Compound, Space group, System, Theory, Remark, Calculated band gap [eV], observed
Cu3Sn, P6_3/mmc, "[0001], [11-20] shear strain component = +3%", PBEsol, -, 0.00, "unstrained Cu3Sn (Cmcm): band gap = 0 eV (metallic, no gap)"
In3AlP3As, Amm2, -, evGW0@r²SCAN, -, 1.54, -
scandium(III) telluride, Fddd, "+1.5% (100) biaxial strain, out-of-plane dimension fixed", HSE06, -, 0.80, -
La4Y3AlO12, P-1, under biaxial strain of -1.2% in the (100) plane, HSE06, -, 5.99, -
Rb2MoOCl5, I4mm, +2% biaxial strain in the (110) plane, LDA, -, 0.29, -
ZnCdGe2As4, P1, -, HSE06, -, 0.69, -
Ca4RhAg3, R-3m, -, r2SCAN, -, 0.00, -
HfTi3O8, Immm, -, GFN1-xTB (tight binding), -, 1.49, -
Hf2ZrNi4Si4, Immm, -, r2SCAN, -, 0.00, -
ScCuF6, R-3m, -, r²SCAN0, -, 4.07, -
GaB3N2P2, -, "ultrathin sheet, uniaxial strain ε_yy = -2%, y in-plane and ⊥ shortest lattice vector", HSE06, doubtful: the cell may not be fully relaxed, 2.60, -
carbon ditelluride, P4_2/mnm, -, M06, -, 2.05, -
Mn2Pd4InSn, R-3m, "AFM, alternating (0001) planes", vdW-DF-cx, -, 0.00, -
Gd3HfO, P-4m2, -, HSE06, -, 0.00, -
IrPTe, P21/c, -, HSE06, -, 1.32, -
MnIrCoAl, P4/nmm, "uniaxial [001] strain of +2.4%, laterally clamped", HSE06, -, 0.00, -
IrSbTe, P2_13, -, TM, -, 0.65, -
Au3In2, Fddd, -, rSCAN, -, 0.00, -
XeC2O4F2, C2/m, -, LDA, -, 3.00, -
C4H6N4O4, R-3, under 4 GPa, HSE06+D3(BJ), -, 4.16, -
CuAl5Se8, F-43m, constrained to the CuCr5Se8 lattice, PBEsol, -, 0.87, -
Rb6OSe2, P-3m1, -, HSE06, -, 2.55, -
Hf3TaBi2As2, P3m1, -, HSE06, -, 0.00, -
LaH2Br, R-3m, -, HSE06+D3(BJ), -, 3.18, -
CuMnCl3I, P1, -, r²SCANh, -, 0.20, -
Na3InCl6, R3, under 4 GPa, DD-r²SCANH, -, 7.44, -
Be2Mg5ZnS8, C2, -, HSE06, -, 4.46, -
Sc2Ga4AlInO12, C2, +2% uniaxial strain along [100], HSE06, -, 4.47, -
Ta6Zr6PdPt3, R3, -, r2SCAN, -, 0.00, -
MnPtS2, R-3m, -, PBEsol+SOC, -, 0.00, -
NbRhAl5, P4/mmm, -, HSEsol, -, 0.00, -
InS, Pnnm, +1.5% shear strain between [010] and [001], DD-r²SCANH, -, 2.34, "unstrained InS (β, orthorhombic, Pnnm): band gap = 2.07 eV (indirect)"